Simulation summary

crystal & symmetry & system & method & remark & result & expt. \\
\hline
hexagonal NiPt & #187 & - & r2SCAN meta-GGA & - & DOS at E$_F$ 1.164 states/eV per atom; spin polarization near E$_F$ -70.46 %; largest single-site spin moment (m$_{max}$) 0.875 μ_B & Ni0.5Pt0.5 (alloy, Fm-3m): ordered moment = 0.28 μB (for Ni, magnetic diffuse neutron scattering) \\
monoclinic Ge$_2$Si & #12 & under an applied pressure of 2 GPa & HSE06@PBE & - & calculated energy band gap 1.03 eV & - \\
L10 PtZn & P4/mmm & +1% biaxial strain in the (001) plane, other dimensions held & SevenNet-l3i5 (machine-learned potential) & - & strain energy 3.594 meV/atom; half-trace of the in-plane stress tensor (compression negative) 3.814 GPa & - \\
monoclinic sodium nickel dioxide & #14 & (001) in-plane biaxial strain of +3%, no out-of-plane cell relaxation & AM05 & doubtful & density of states within about 0.2 eV of the Fermi energy 0.204 states/eV per atom; spin polarization near E$_F$ 80.91 % & - \\
trigonal InBN$_2$ & #156 & - & PBE0@PBE & - & calculated energy band gap 2.50 eV & - \\
trigonal ordered MgS$_{0.75}$Te$_{0.25}$ & #156 & - & DFT (PBEsol) & - & electron band mass 0.24 m₀ & - \\
cubic tungsten(VI) sulfide & #221 & - & GFN1-xTB (tight binding) & - & atomic volume 25.4 Å³/atom & - \\
rhombohedral ordered Hg$_{0.5}$Cd$_{0.5}$CO$_3$ & #148 & lattice parameters set to HgZnC$_2$O$_6$ values & revPBE & - & calculated E$_g$^dir 3.052 eV & - \\
B20 ruthenium monosilicide & - & - & DFT (PBEsol) & without LO-TO splitting & top zone-centre optical mode 447 cm-1 & - \\
hexagonal AlCu & #187 & +2.4% biaxial strain parallel to (0001) & DFT-LDA & - & atomic volume 13.3 Å³/atom & unstrained AlCu (C2/m): volume = 14.03 Å³/atom (diffraction) \\
MgZn2O3 & Imm2 & -1% uniaxial strain along [010] & rigid-ion Morse (force field) & - & strain energy 0.343 meV/atom; uniaxial stress σ (positive in tension) -0.968 GPa & - \\
rhombohedral CsBe$_2$BO$_3$F$_2$ & #155 & - & DFT (PBEsol) & - & electron band mass 0.50 m₀ & - \\
PtSeTe & P3m1 & -2.4% uniaxial strain along [11-20] & MACE-MPA-0 (machine-learned potential) & doubtful: it relaxed to a cell whose proportions differ from the given one's by over 8% & atomic volume 23.8 Å³/atom & - \\
monoclinic copper(I) chromite & #12 & -1% biaxial strain parallel to (001) & DFT (PBEsol) & - & lattice parameter along the a axis 4.881 Å; lattice constant b 2.929 Å; cell parameter along the c axis 5.991 Å; mass per unit volume 5.918 g cm⁻³; mean distance to the closest neighbouring atom 1.873 Å; smallest first-neighbour distance of chromium 1.966 Å & - \\
BiSb$_3$Se$_2$Te$_4$ & - & 2D sheet, isotropic in-plane strain of -0.5% & DFT (PBE) & - & strain energy 0.434 meV/atom; avg. in-plane σ$_{2D}$ (tension > 0) -0.414 N/m & - \\
monoclinic MnSbS$_2$Br & #12 & FM spin arrangement & DFT (PBEsol) & - & largest single-site spin moment (m$_{max}$) 4.313 μ_B & - \\